Computed values

PBE predicts that Nb2Zr3N5 in R-3m (keeping the Hf2Zr3N5 lattice) has a density of electronic states g(E) within roughly 0.2 eV on either side of the Fermi level of 0.409 states/eV per atom.

PBE gives zinc blende GaSb in F-43m a Voigt–Reuss–Hill shear modulus of 29.26 GPa, an isotropic Young's modulus in the Voigt–Reuss–Hill (VRH) scheme of 72.45 GPa, an elastic modulus C11 of 73.83 GPa, an elastic modulus C12 of 32.17 GPa, an elastic modulus C44 of 36.75 GPa and a Poisson's ratio ν_H in the Hill approximation of 0.238. When it is measured, the shear modulus is 34.2 GPa (isotropic average of measured elastic constants), the Young's modulus is 88 GPa (zincblende, isotropic polycrystal average), the C11 is 88.38 GPa (zinc blende, 300 K), the C12 is 40.4 GPa (cubic, 298 K), the C44 is 43.16 GPa (single crystal, 298 K) and the Poisson's ratio is 0.248 (isotropic average of measured elastic constants).

HSE06@PBE predicts that Sn3SiO8 in P3m1 has a computed E_g^dir of 3.657 eV.

r2SCAN gives Ti4TeS3 in P-6m2 a density of electronic states g(E) within roughly 0.2 eV on either side of the Fermi level of 0.597 states/eV per atom.

PBEsol predicts that ScGaB2N4 in Amm2 (uniaxial ε_[010] = +1%, ε_⊥ = 0) has a computed bandgap energy of 1.89 eV.

PET-OMat-S+D3(BJ) (machine-learned potential) predicts that Hf2ZrSSe5 in P3m1 (remark: without LO-TO splitting) has a top zone-centre optical mode of 320 cm-1.

PBE predicts that K2As2SnS6 in P-3 (+1.5% axial strain in the [11-20] direction) has a cell volume per atom of 27.3 Å^3/atom. Experimentally, unstrained K2As2SnS6 (P-3) has a volume of 25.59 Å³/atom (293 K, diffraction).

PBEsol gives a 2D sheet of Bi4S3Te3 (in-plane uniaxial ε = +1%, ⊥ shortest lattice translation) (remark: doubtful) an IP of 5.36 eV.

r2SCAN predicts that half-Heusler TaFeSb in F-43m has an elastic modulus C44 of 82.64 GPa, a Poisson's ratio ν_H in the Hill approximation of 0.280, an aggregate compressional wave velocity V_P of 5.284 km/s, a polycrystalline transverse sound velocity of 2.921 km/s and a Debye temperature from elastic constants of 374.9 K.

PBE+D3(BJ) gives SnMoS4 in P-6m2 (uniaxial ε_[0001] = +4.5%, ε_⊥ = 0) (remark: without LO-TO splitting) a top zone-centre optical mode of 426 cm-1.

SevenNet-0 (machine-learned potential) gives Zr3Sn in Fm-3m a cell volume per atom of 22.4 Å^3/atom. Measurements on Zr3Sn (Pm-3n) find a volume of 22.31 Å³/atom (diffraction).

r2SCAN predicts that GaAlBN3 in P3m1 has an elastic modulus C13 of 105.4 GPa, an elastic modulus C33 of 594.6 GPa and an elastic modulus C44 of 110.0 GPa.

PBEsol predicts that Al4P3As in I-42m (-0.5% biaxial strain in the (001) plane) has an electron band mass of 0.30 mₑ.

PBE gives CaFCl in P4/nmm ((001) biaxial strain, ε_∥ = +1.5%, ε_⊥ = 0) an electron band mass of 0.74 mₑ.

PET-MAD-S 1.6 (machine-learned potential) predicts that hcp Ti (remark: without LO-TO splitting) has a top zone-centre optical mode of 191 cm-1.

MACE-MPA-0 (machine-learned potential) gives Ca2BiNbO6 in Amm2 a cell volume per atom of 22.2 Å^3/atom.

SevenNet-0 (machine-learned potential) gives TaZrTi2O8 in Cmm2 a Voigt–Reuss–Hill shear modulus of 79.64 GPa, an isotropic Young's modulus in the Voigt–Reuss–Hill (VRH) scheme of 210.5 GPa, a Poisson's ratio ν_H in the Hill approximation of 0.321, an aggregate compressional wave velocity V_P of 7.202 km/s, a polycrystalline transverse sound velocity of 3.695 km/s and a Debye temperature from elastic constants of 541.8 K.

PBE+U gives clinopyroxene NaVGe2O6 a cell volume per atom of 12.2 Å^3/atom. Experimentally, it has a volume of 11.60 Å³/atom (diffraction).

SevenNet-0 (machine-learned potential) gives Ga4As3P in P-43m an empirical-model Hv of 4.365 GPa, an aggregate compressional wave velocity V_P of 4.601 km/s, a polycrystalline transverse sound velocity of 2.444 km/s and a Debye temperature from elastic constants of 286.2 K.

PBE gives CrWN2 in P-3m1 (uniaxial ε_[0001] = +2%, ε_⊥ = 0) (remark: doubtful) a density of electronic states g(E) within roughly 0.2 eV on either side of the Fermi level of 0.671 states/eV per atom, a mean magnitude of the group velocity on the Fermi surface of 4.553 10⁵ m/s, an elastic strain energy of 8.622 meV per atom and a σ_uniaxial (tensile > 0) of 14.74 GPa.

HSE06@PBE gives WMo3S3Se5 in P3m1 ((0001) biaxial strain, ε = +0.8%) a computed E_g^dir of 1.980 eV.

MACE-MPA-0 (machine-learned potential) gives LaGd3S6 in P3m1 a heat of formation of -2.03 eV atom⁻¹.

rev-vdW-DF2 gives Sn4AsF4Cl in Cm (under 3 GPa pressure) a cell volume per atom of 19.0 Å^3/atom.

PBE gives NiAs-type NiTe in P63/mmc a density of 8.378 g/cm3, an average nearest-neighbor distance of 2.654 Å, a lattice constant a of 4.019 Å, a lattice parameter c of 5.278 Å and a mean distance between the nickel site and the 8 closest atoms of 2.662 Å. In experiments on it, the density is 8.08 g/cm³ (NiAs type, powder, pycnometry) and a = 3.957, c = 5.354 Å (NiAs type).